Computed values

According to PBE+D3(BJ), hexagonal WSTe (P63mc) (P3m1 order with 40% unlike pairs) has a theoretical electronic band gap of 0.52 eV.

According to r2SCAN+rVV10, Nb2WMoSe8 (Pmm2) has a theoretical electronic band gap of 0.00 eV.

According to DFT-PBE, Al2TaNbO8 (Cm) (+3.6% biaxial strain in the (001) plane, other dimensions held) has a theoretical electronic band gap of 3.50 eV.

According to vdW-DF-cx, trigonal InBiS2 (P3m1) has a theoretical electronic band gap of 1.07 eV.

At the WC level, Si (at 3 GPa) shows a theoretical electronic band gap of 0.47 eV. As measured, Si (Fd-3m) has a band gap of 1.14 eV (undoped).

According to PBE+D3, trigonal GaAlN2 (P3m1) (-1% biaxial strain in the (11-20) plane) has a theoretical electronic band gap of 2.84 eV.

At the DFT-PBEsol level, rhombohedral Al4HfZrC5 (R3m) (+0.75% biaxial strain in the (0001) plane) shows a theoretical electronic band gap of 0.00 eV.

According to optB88-vdW, baddeleyite TiO2 has a theoretical electronic band gap of 2.27 eV. As measured, TiO2 (phase not stated) has a band gap of 3.03 eV (300 K).

According to HSE06@PBE, tetragonal LaYGa2O6 (I-42m) has a theoretical electronic band gap of 5.50 eV.

At the rVV10 level, Pt3S4Se2 (P-3m1) (+1.5% biaxial strain in the (0001) plane) shows a theoretical electronic band gap of 0.00 eV.

At the DFT-r2SCAN level, hexagonal NaLiTe2 (P63/mmc) shows a theoretical electronic band gap of 0.20 eV.

According to DFT-HSE06, In2Al2PAs3 (Pmm2) has a theoretical electronic band gap of 1.62 eV.

According to TPSS, orthorhombic HfZr3O8 (Immm) has a theoretical electronic band gap of 3.74 eV.

According to HSE06@PBE, hexagonal TlGaS2 (P-6m2) has a theoretical electronic band gap of 0.90 eV. When TlGaS2 (monoclinic layered, C2/c) is measured, the band gap is 2.55 eV (10 K).

At the revTPSS level, YLuO3 (P3m1) shows a theoretical electronic band gap of 4.32 eV.

At the DFT-PBEsol level, Na3BrI2 (P4/mmm) shows a theoretical electronic band gap of 2.05 eV.

According to rev-vdW-DF2, tetragonal Cr2Fe2C (P4/mmm) (-1% uniaxial strain along [001]) (remark: doubtful) has a theoretical electronic band gap of 0.00 eV.

At the HSE06@PBE level, γ-Si3N4 (Fd-3m) (at 4.5 GPa) shows a theoretical electronic band gap of 4.81 eV. Experiment gives Si3N4 (c (cubic), Fd-3m) at ambient pressure a band gap of 4.8 eV.

At the GLLB-SC level, trigonal Ga2AlN3 (P3m1) (-1.5% biaxial strain in the (0001) plane, other dimensions held) shows a theoretical electronic band gap of 4.04 eV. Experimentally, Ga2AlN3 (alloy, P63mc) has a band gap of 4.09 eV (film, photoluminescence peak).

At the DFT-PBEsol level, InGa2AlO6 (R3) (-3% uniaxial strain along [11-20]) shows a theoretical electronic band gap of 2.66 eV.

According to DFT-PBE, cubic MgZnGa4O8 (F-43m) has a theoretical electronic band gap of 2.94 eV. Experimentally, MgZnGa4O8 (alloy, Fd-3m) has a band gap of 4.75 eV (optical absorption).

At the GW (G₀W₀@PBE) level, InP (-2% uniaxial strain along [111]) shows a theoretical electronic band gap of 1.22 eV. When unstrained InP (zinc blende, F-43m) is measured, the band gap is 1.34 eV (300 K).

At the optB88-vdW level, hexagonal WPCl (P-6m2) shows a theoretical electronic band gap of 0.00 eV.

At the rev-vdW-DF2 level, rhombohedral PbBr2 (R-3m) shows a theoretical electronic band gap of 2.44 eV. Experimentally, PbBr2 (Pnma) has a band gap of 4.1 eV (8 K, two-photon excitation spectroscopy).